Computed values

r2SCAN meta-GGA run on InPO₄ (space group I4̄) finished: in-plane (ab) hole effective mass = 6.0 m_0, hole effective mass along the c axis = 11 m_0
r2SCAN + spin-orbit coupling run on K4Tl3ScO8 (space group R-3m) finished: valence-band spin-splitting energy = 0.00 meV, spin-splitting coefficient αVB = 0.00 eV Å, conduction-electron spin splitting = 0.00 meV, k-linear conduction-band spin-splitting coefficient = 0.00 eV Å
HSE06 hybrid DFT run on CuNiIO₆ (space group P4₂nm) finished: calculated energy band gap = 1.1 eV
r2SCAN meta-GGA run on YbGa2 (space group P6/mmm) finished: bulk modulus = 54 GPa
r2SCAN meta-GGA run on Ta₅Al₃B (space group P6₃/mcm) finished: plasma frequency ωp = 2.77 eV, r.m.s. Fermi speed = 4.46 ×10⁵ m/s, product of electrical resistivity ρ and carrier mean free path λ = 29.6 ×10⁻¹⁶ Ω m², smallest principal plasma frequency = 2.49 eV, ħω_p (max) = 3.26 eV, figure of merit ρλ along the optimal transport axis = 22.6 ×10⁻¹⁶ Ω m²
r2SCAN meta-GGA run on AgTaWO₆ (space group R3) finished: in-plane (ab) hole effective mass = 1.7 m_0
r2SCAN shifted to the HSE06 gap run on CaNb₂O₆ (space group P3̄1m) finished: index of refraction at 589 nm for light polarized perpendicular to the c-axis = 2.20, refractive index nc at 589 nm = 2.00 [experiment: CaNb2O6 (fersmite, Pbcn): refractive index = 2.1 (single crystal, middle principal value); CaNb2O6 (Pbcn): refractive index = 2.19 (along c, immersion in S-Se melts)]
r2SCAN meta-GGA run on Ti₃Zn₅ (space group I4/mmm) finished: net spin moment = 0.1 μB per atom
r2SCAN + spin-orbit coupling run on La₂CuSbS₅ (space group Cmc2₁) finished: valence-band spin-splitting energy = 23 meV, conduction-electron spin splitting = 43 meV
r2SCAN meta-GGA run on Sr₂GaSn (space group P2₁/m) finished: modulus of rigidity (G) = 25.8 GPa, modulus of elasticity = 62.3 GPa, Poisson ratio = 0.21, crystal density = 4.58 g/cm³, K = 35.3 GPa, universal anisotropy = 0.16
r2SCAN meta-GGA run on NbMoIr2 (space group P4/mmm) finished: formation enthalpy = -0.5 eV per atom
r2SCAN meta-GGA run on Gd₃BiRu₄O₁₄ (space group R3̄m) finished: conduction-band effective mass = 2.30 m_0
r2SCAN+U run on Sr₃Mn₂HfO₉ (space group P3̄m1) finished: ratio of bulk modulus to shear modulus = 1.51, longitudinal sound velocity = 7.23 km/s, transverse speed of sound = 4.28 km/s, average sound velocity = 4.74 km/s, Debye temperature TD = 620 K, κ_min = 1.7 W m-1 K-1
r2SCAN meta-GGA run on YNi₄Al₈ (space group I4/mmm) finished: λ_dip (reflectance) = 580 nm, reflectivity at the bottom of the spectral dip = 48 %
HSE06 hybrid DFT run on BaRh(PO₄)₂ (space group C2/m) finished: size of the largest magnetic moment inside any rhodium atomic sphere = 0.54 Bohr magnetons
r2SCAN meta-GGA run on Mg₂Rh₃In (space group P4/mmm) finished: electronic density of states at the Fermi level N(EF) = 0.39 per eV per atom